DFT results

When Pt2Ga5 in R-3m is calculated with BEEF-vdW, the D(E) averaged from about 0.2 eV below to about 0.2 eV above EF is 0.352 states/eV per atom.
When HfAu4 in I4/m is calculated with hybrid DFT (HSE06), the D(E) averaged from about 0.2 eV below to about 0.2 eV above EF is 0.175 states/eV per atom.
We ran DFT-LDA on NbPd5Si in P4/mmm and found that its D(E) averaged from about 0.2 eV below to about 0.2 eV above EF is 0.852 states/eV per atom.
When AgIn6Bi in P4/mmm is calculated with BLYP, the D(E) averaged from about 0.2 eV below to about 0.2 eV above EF is 0.443 states/eV per atom.
We ran LAK on Ba2Cu2AsSbF2 in P4mm and found that its D(E) averaged from about 0.2 eV below to about 0.2 eV above EF is 0.342 states/eV per atom.
We ran DFT (r2SCAN) on Nb5Pd2 in I4/mmm and found that its D(E) averaged from about 0.2 eV below to about 0.2 eV above EF is 0.862 states/eV per atom, its Hill-averaged shear modulus GH is 45.75 GPa, its E_Hill is 126.8 GPa, its C11 is 242.3 GPa, its C12 is 175.9 GPa and its C13 is 143.3 GPa.
When Zn3SiO in Imma is calculated with DFT (PBEsol), the D(E) averaged from about 0.2 eV below to about 0.2 eV above EF is 0.214 states/eV per atom.
When NbNi2 in Immm (+1.2% shear deformation between [001] and [100]) is calculated with DFT (r2SCAN), the D(E) averaged from about 0.2 eV below to about 0.2 eV above EF is 0.701 states/eV per atom, the Fermi-surface average of vF is 3.962 10⁵ m/s, the strain energy per atom is 0.295 meV/atom and the stress in shear is 0.586 GPa.
We ran MVS on GdRu2GeSi in I4mm and found that its D(E) averaged from about 0.2 eV below to about 0.2 eV above EF is 0.493 states/eV per atom, its spin polarization near the Fermi level is -6.35 % and its maximum site-projected spin moment is 6.820 μ_B.
We ran r2SCAN-L on Hf3Pd2Al3 in P-62m (uniaxial strain ∥ [1-100]: -3%, transverse dimensions constant) and found that its D(E) averaged from about 0.2 eV below to about 0.2 eV above EF is 0.542 states/eV per atom, its strain energy per atom is 10.98 meV/atom and its axial stress under uniaxial loading (tensile positive) is -6.132 GPa.
When Pb4HgSe5 in I4/mmm is calculated with WC, the D(E) averaged from about 0.2 eV below to about 0.2 eV above EF is 0.072 states/eV per atom.
We ran DFT-LDA on LaPt2Zn2 in P4/mmm and found that its D(E) averaged from about 0.2 eV below to about 0.2 eV above EF is 0.483 states/eV per atom.
We ran DFT (r2SCAN) on Ti2MnIn in P4/mmm (under 4 GPa pressure) and found that its D(E) averaged from about 0.2 eV below to about 0.2 eV above EF is 0.390 states/eV per atom and its Fermi-surface average of vF is 2.618 10⁵ m/s.
We ran hybrid DFT (HSE06) on tetragonal yttrium dicarbide (uniaxially strained by +1% along [110]) and found that its D(E) averaged from about 0.2 eV below to about 0.2 eV above EF is 0.218 states/eV per atom, its Fermi-surface average of vF is 10.60 10⁵ m/s, its strain energy per atom is 0.883 meV/atom and its axial stress under uniaxial loading (tensile positive) is 2.028 GPa.
We ran SCAN+rVV10 on Co2Ag3Al3 in P4/mmm (under 10 GPa pressure) and found that its D(E) averaged from about 0.2 eV below to about 0.2 eV above EF is 0.325 states/eV per atom, its spin polarization near the Fermi level is -9.91 % and its maximum site-projected spin moment is 1.114 μ_B.
When rutile-type ruthenia (ε_biax = -3% in the (001) plane, all other strains zero) is calculated with r2SCAN+rVV10, the D(E) averaged from about 0.2 eV below to about 0.2 eV above EF is 0.460 states/eV per atom.
When L12 FePt3 (-0.8% equibiaxial strain in (001)) is calculated with DFT-LDA (remark: not the ground state), the D(E) averaged from about 0.2 eV below to about 0.2 eV above EF is 1.285 states/eV per atom, the Fermi-surface average of vF is 3.022 10⁵ m/s, the spin polarization near the Fermi level is -41.44 %, the maximum site-projected spin moment is 2.969 μ_B, the magnetocrystalline anisotropy energy (positive for an easy axis) is 0.099 meV/atom and the magnetocrystalline anisotropy energy per unit volume (positive values favor an easy axis) is 1.141 MJ/m³. In experiments on FePt3 (chemically disordered, Fm-3m), the magnetic anisotropy constant is 0.006 MJ/m³ (film, uniaxial Ku, disordered by ion irradiation). In experiments on unstrained FePt3 (Pm-3m), the ordered moment is 3.3 μB (for Fe, neutron diffraction).
We ran HISS on phi-AgIn2 (uniaxially strained by +1.5% along [001]) and found that its D(E) averaged from about 0.2 eV below to about 0.2 eV above EF is 0.326 states/eV per atom.
We ran DFT (PBEsol) on Mo2FeB2 in P4/mbm (+0.8% biaxial strain in the (110) plane) and found that its D(E) averaged from about 0.2 eV below to about 0.2 eV above EF is 0.537 states/eV per atom, its spin polarization near the Fermi level is -36.50 %, its maximum site-projected spin moment is 1.619 μ_B, its strain energy per atom is 2.441 meV/atom and its mean in-plane stress σ∥ (positive = tensile) is 4.754 GPa.
We ran v2-sregTM on Ti2Co2Cu2PbAl in P-4m2 (on the lattice of Ti2Co2Cu2GaAl) and found that its D(E) averaged from about 0.2 eV below to about 0.2 eV above EF is 0.576 states/eV per atom.
When TaTi2 in Fd-3m is calculated with rMS-RPBEl, the D(E) averaged from about 0.2 eV below to about 0.2 eV above EF is 1.498 states/eV per atom, the spin polarization near the Fermi level is -5.51 % and the maximum site-projected spin moment is 0.703 μ_B.
We ran hybrid DFT (HSE06) on Pt4Ni in I4/mmm and found that its D(E) averaged from about 0.2 eV below to about 0.2 eV above EF is 0.652 states/eV per atom and its maximum site-projected spin moment is 1.292 μ_B.
We ran SCAN on FeGa2 in P4/mmm (remark: not the ground state; doubtful) and found that its D(E) averaged from about 0.2 eV below to about 0.2 eV above EF is 0.657 states/eV per atom and its Fermi-surface average of vF is 4.231 10⁵ m/s.
When Rh4CuAl5 in P4/mmm (-2.4% biaxial strain in the (001) plane) is calculated with BLYP (remark: doubtful), the D(E) averaged from about 0.2 eV below to about 0.2 eV above EF is 0.290 states/eV per atom.
We ran hybrid DFT (HSE06) on WIr4 in I4/m (lattice parameters set to WAu4 values) and found that its D(E) averaged from about 0.2 eV below to about 0.2 eV above EF is 0.735 states/eV per atom.
When TaRh2 in Immm is calculated with DFT (r2SCAN), the D(E) averaged from about 0.2 eV below to about 0.2 eV above EF is 1.001 states/eV per atom and the Fermi-surface average of vF is 3.264 10⁵ m/s.
We ran AM05 on indium monobismuthide in I4/m and found that its D(E) averaged from about 0.2 eV below to about 0.2 eV above EF is 0.521 states/eV per atom.
When VMo2 in I4/mmm is calculated with DFT (PBEsol), the D(E) averaged from about 0.2 eV below to about 0.2 eV above EF is 0.521 states/eV per atom and the Fermi-surface average of vF is 6.950 10⁵ m/s.
When Ir8Ni in I4/mmm (uniaxially strained by -0.75% along [100]) is calculated with DFT (PBEsol), the D(E) averaged from about 0.2 eV below to about 0.2 eV above EF is 1.056 states/eV per atom, the strain energy per atom is 1.340 meV/atom and the axial stress under uniaxial loading (tensile positive) is -4.279 GPa.
When In3PAs2 in P-3m1 is calculated with DFT (PBEsol) (remark: doubtful), the D(E) averaged from about 0.2 eV below to about 0.2 eV above EF is 0.483 states/eV per atom.
We ran rev-vdW-DF2 on Pt3TeS3Se2 in P3m1 and found that its D(E) averaged from about 0.2 eV below to about 0.2 eV above EF is 0.290 states/eV per atom.
We ran HSE12s on CoAl3 in P6_3/mmc and found that its D(E) averaged from about 0.2 eV below to about 0.2 eV above EF is 0.142 states/eV per atom.